{"formula": "TiNiCuAl", "sg": "F-43m", "xc": "r2SCAN", "lattice constant a [Å]": 5.909, "density [g/cm³]": 6.346, "mean distance to the nearest neighbour [Å]": 2.559, "shortest distance from Cu to its first shell of neighbours [Å]": 2.559, "longest distance from Cu to its first shell of neighbours [Å]": 2.559}
{"formula": "Ga3As2Sb", "sg": "P3m1", "xc": "PBEsol", "remark": "doubtful: two programs disagree under PBEsol", "volume [Å³/atom]": 25}
{"formula": "BaZrN2", "sg": "P4/nmm", "case": "at 16 GPa", "xc": "r2SCAN", "remark": "without LO-TO splitting", "top optical phonon [cm-1]": 781}
{"formula": "Ti2Sn3C5 (titanium tin carbide)", "sg": "R3m", "xc": "PBEsol", "energy of formation [eV/atom]": 0.4}
{"formula": "SeOF2", "sg": "P21/m", "xc": "HSE06+D3", "lowest optical phonon at the zone centre (negative if imaginary) [cm⁻¹]": 43.84}
{"formula": "KLaBaF6 (potassium lanthanum barium fluoride)", "sg": "P3", "xc": "LDA", "remark": "doubtful: it includes the strain energy of another functional's geometry", "energy of formation [eV/atom]": -4.0}
{"formula": "tetragonal SrTiO3", "sg": "I4/mcm", "case": "+2.4% shear strain between [110] and [001]", "xc": "r2SCAN", "remark": "without LO-TO splitting", "top optical phonon [cm-1]": 833, "experiment": "unstrained SrTiO3 (cubic perovskite, Pm-3m): highest zone-centre phonon = 546.1 cm⁻¹ (single crystal, 300 K, FTIR reflectivity)"}
{"formula": "SnTiSSe3", "sg": "P3m1", "xc": "r2SCAN+D3(BJ)", "lowest optical phonon at the zone centre (negative if imaginary) [cm⁻¹]": 24.93}